With r2SCAN meta-GGA, we obtain for Ba2Ga (I4/mcm) a volume of 43.9 Å³ per atom.
With r2SCAN meta-GGA, we obtain for Ta3TiW2C3 (P3m1) a density of states within about 0.2 eV of the Fermi level of 0.439 states/eV per atom.
As measured, Cu3Pt (Pm-3m) has a formation enthalpy of -43.19 kJ/mol (powder, direct synthesis calorimetry). Calculations on Cu3Pt (I4/mmm) with PET-OMat-S (machine-learned potential) yield a formation energy of -0.13 eV per atom.
With r2SCAN meta-GGA, we obtain for La3FeNiAu2 (Cm) (remark: not the ground state) a volume of 24.6 Å³ per atom.